Task: estimate the WC result for the (110) surface of GeSiO4 [C2221] (5.0 Å film) (remark: doubtful: it includes the strain energy of another functional's geometry).
Answer: E_surf 0.60 J m⁻²

Task: estimate the r2SCAN+rVV10+SOC result for fluorite-type SrCl2 [Fm-3m, cubic].
Answer: formation enthalpy -2.93 eV atom⁻¹
In the lab, SrCl2 (Fm-3m) shows a formation enthalpy of -828.9 kJ/mol (cubic, 298 K).

Task: estimate the HSEsol result for the ordered In0.5Al0.5As0.5Sb0.5(11-20) surface [P3m1, trigonal] (8.6 Å slab).
Answer: electron affinity (EA) 3.69 eV

Task: estimate the DFT (PBE) result for the (110) surface of NiIr [P4/mmm] (15.1 Å film).
Answer: E_surf 2.56 J m⁻²

Task: estimate the r2SCAN meta-GGA result for the tetragonal BaO2(001) surface [I4/mmm, tetragonal] (6.9 Å slab).
Answer: E_surf 0.34 J m⁻²

Task: estimate the DFT-LDA result for the orthorhombic FeSe2(100) surface (7.1 Å slab) (remark: doubtful).
Answer: E_vac − EF 5.21 eV

Q: What does HSE06 hybrid DFT give for a 2D form of ordered BiSbSe1.5Te1.5 [C2/m, monoclinic] (1 ML)?
A: The ionization potential (IP) is 5.52 eV.

Q: What does DFT (PBE) give for chalcopyrite AgAlS2 [I-42d]?
A: The one-third of the trace of the high-frequency dielectric tensor is 5.790 and the direction-averaged n(0) is 2.406.
When it is measured, the refractive index is 2.3 (chalcopyrite).

Task: estimate the HSE06 hybrid DFT result for a sheet of SnBiSbTe4 [R3m] (1 layer) (remark: doubtful).
Answer: ionization potential (IP) 5.13 eV

Q: What does HSE06@PBE give for the zincblende GaAs(110) surface [F-43m, cubic] (8.1 Å slab)?
A: The computed direct band gap is 1.699 eV.
When bulk GaAs (sphalerite, F-43m) is measured, the band gap is 1.43 eV (at Γ).

Q: What does revPBE give for a 2D form of ordered Sn0.25Ge0.75Se (remark: doubtful: it relaxed to a cell whose proportions differ from the given one's by over 8%)?
A: The electron affinity (EA) is 3.41 eV.

Q: What does DFT (PBEsol) give for the (100) surface of CaMnFeP2 [I-4m2] (5.7 Å film) (remark: doubtful)?
A: The N(E) within ~0.2 eV of EF is 1.294 states/eV per atom.

Q: What does PBEsol+D3 give for the V_N[0] defect (next to 1 Ga and 3 In) in ordered In0.5Ga0.5N [P3m1, trigonal] (36-atom supercell, elemental reference states) (remark: doubtful: it includes the strain energy of another functional's geometry)?
A: The E_f is 1.76 eV.

Q: What does DFT (PBE) give for zincblende InN?
A: The cell volume per atom is 16.1 A^3/atom.
In the lab, InN (P63mc) shows a volume of 15.39 Å³/atom (diffraction).

Q: What does DFT-LDA give for ordered BeBr1.5Cl0.5 [Cm, monoclinic] (remark: doubtful: it includes the strain energy of another functional's geometry)?
A: The BeBr2–BeCl2 mixing energy (Ibam endmembers as reference) is 2.155 meV per atom.

Q: What does revPBE give for corundum-type Ti2O3 [R-3c, rhombohedral] (remark: doubtful)?
A: The N(E) within ~0.2 eV of EF is 0.418 states/eV per atom.